First-principles data

Ag1 Co1 In1 Pd1 (Pmmm), +4.5% shear, axes [001] and [010] by r²SCAN → lowest zone-center optical phonon frequency (negative if imaginary) 92.29 cm-1
Fe2 Pd1 Pt1 (P4/mmm) by HSE06 → formation energy per atom -0.4 eV atom⁻¹
A15 vanadium-gallium, (001) plane strained biaxially by -3% by HSE06 (remark: without LO-TO splitting) → highest-frequency Γ mode without LO–TO splitting 282 cm-1
InGaO3 II by PBEsol → atomic volume 12 Å³ per atom; vs expt.: volume 11.42 Å³/atom (diffraction)
Ca1 Co2 Pb1 Si1 (I4mm) by r²SCAN → atomic volume 18 Å³ per atom
ordered GaP0.25As0.25Sb0.5 (Pmm2), +0.75% uniaxial strain parallel to [010] by r²SCAN → lowest zone-center optical phonon frequency (negative if imaginary) 59.30 cm-1
ordered Mg0.5Hg0.5Se0.25Te0.75 (P3m1) by r²SCAN → lowest zone-center optical phonon frequency (negative if imaginary) 19.47 cm-1
Al1 B1 O4 Zn1 (I-4), (001) plane strained biaxially by +0.8% by r²SCAN (remark: without LO-TO splitting) → highest-frequency Γ mode without LO–TO splitting 933 cm-1
Sc2 Se1 (I4/mmm) by rMS-RPBEl → atomic volume 20 Å³ per atom
Co1 Cu1 Ga1 Sc1 (F-43m), cell parameters taken from ScIrCoGa by HSE06 → net spin moment 0.4 Bohr magnetons per atom
Zn2OCl2 (P-3m1) by TASK → calculated energy band gap 3.5 eV
cubic barium silicide, (111) plane strained biaxially by +2% by HSE06 → cell length a 6.790 Å, theoretical density 4.108 g cm⁻³, average nearest-neighbor distance ⟨dNN⟩ 2.769 Å, minimum distance from Si to its nearest neighbors 2.449 Å, maximum first-shell bond length around silicon 2.489 Å, strain perpendicular to the (111) plane -0.757 %; vs expt.: unstrained BaSi2 (P4332): a = 6.715 Å; unstrained BaSi2 (orthorhombic BaSi2 type, Pnma): density 3.54 g/cm³
Ge2 Hf1 Ir1 (P4/nmm) by HSE06 → c33 233.3 GPa, c44 88.53 GPa, Poisson's ratio (Hill) 0.251, speed of sound (longitudinal, polycrystalline) 4.595 km/s, shear sound speed (polycrystalline) 2.648 km/s, θD from elastic constants 340.7 K
TiNb5 (Cmmm), at 5 GPa by PBEsol (remark: without LO-TO splitting) → highest-frequency Γ mode without LO–TO splitting 233 cm-1
C3 Mo1 N1 Ti3 (R3m) by PET-OMat-S (machine-learned potential) → formation energy per atom -0.9 eV atom⁻¹
Al1 Au1 Sr2 (R3m) by PET-OMat-S (machine-learned potential) → polycrystalline shear modulus in the Voigt-Reuss-Hill approximation 8.83 GPa, Young's modulus (Voigt–Reuss–Hill average) 22.99 GPa, c11 44.50 GPa, c12 21.42 GPa, c13 10.77 GPa, c33 19.34 GPa
Nb2 W1 Zr1 (Fm-3m) by r²SCAN → conduction-electron mean free path at 300 K 1.928 nm
Cu1 K1 Mg1 Se2 (P2/c), external pressure of 6 GPa by r²SCAN → cell length a 7.381 Å, length of lattice vector b 5.491 Å, c lattice constant 5.898 Å, theoretical density 4.321 g cm⁻³, average nearest-neighbor distance ⟨dNN⟩ 2.492 Å, minimum distance from Mg to its nearest neighbors 2.541 Å
Ge5SSeTe3 (Cm) by PBEsol (remark: without LO-TO splitting) → highest-frequency Γ mode without LO–TO splitting 232 cm-1
Mg1 Pb1 S1 Se1 (I4_1md) by TASK → effective mass of electrons 0.23 m0
F6 Pd1 Pt1 (R-3), +1% [0001] uniaxial strain, lateral dimensions fixed by HSE06 (remark: doubtful: it relaxed to a cell whose proportions differ from the given one's by over 8%) → calculated energy band gap 0.0 eV
N8 Si3 Zr3 (R-3m) by HSE06 → cell length a 5.884 Å, c lattice constant 15.12 Å, theoretical density 5.163 g cm⁻³, average nearest-neighbor distance ⟨dNN⟩ 1.967 Å
Ca3 Lu2 Rh6 Y1 (Cmmm) by r²SCAN → theoretical density 8.411 g cm⁻³, average nearest-neighbor distance ⟨dNN⟩ 2.877 Å, cell length a 4.769 Å, length of lattice vector b 14.32 Å, c lattice constant 6.803 Å, mean separation ⟨d⟩ between yttrium and its 8 closest neighbors 2.868 Å
ordered InSe2.5S0.5 (P1), +2% [001] uniaxial strain, lateral dimensions fixed by rSCAN → calculated minimum direct energy gap 0.902 eV